Calculated properties

Crystal & Space group & Case & Theory & Result & experimental value \\
\hline
Sr2CaRhS6 & P2_1/c, No. 14 & - & r²SCAN & compression modulus 60 GPa & - \\
Fe4CoNi2 & Fmm2, No. 42 & +2% equibiaxial strain in (001) & r²SCAN & net spin moment 2.02 μ_B/atom & - \\
Cs2WI6 & Fm-3m, No. 225 & - & PET-OMat-S (machine-learned potential) & shear modulus (VRH average) 1.68 GPa; Young's modulus (Voigt–Reuss–Hill average) 4.58 GPa; elastic stiffness c11 6.23 GPa; elastic stiffness c12 5.00 GPa; elastic stiffness c44 3.21 GPa; VRH Poisson's ratio 0.359 & - \\
Nb2VPd12 & I4/m, No. 87 & - & SevenNet-0 (machine-learned potential) & compression modulus 178 GPa & - \\
BeMgHgSe3 & Cm, No. 8 & - & TM & calculated smallest direct gap 1.432 eV & - \\
LiLa2RuO6 & P2_1/c, No. 14 & uniaxial strain ε = +1% along [100] & PBEsol & volume per atom 12.1 Å³ per atom & unstrained LiLa2RuO6 (P21/c): volume = 12.20 Å³/atom (diffraction) \\
Sr2TeI2 & R-3m, No. 166 & - & r2SCAN+D3(BJ) & E_f -2.15 eV atom⁻¹ & - \\
Ge2SeTe & - & sheet & LDA & average electron effective mass 0.10 m_e & - \\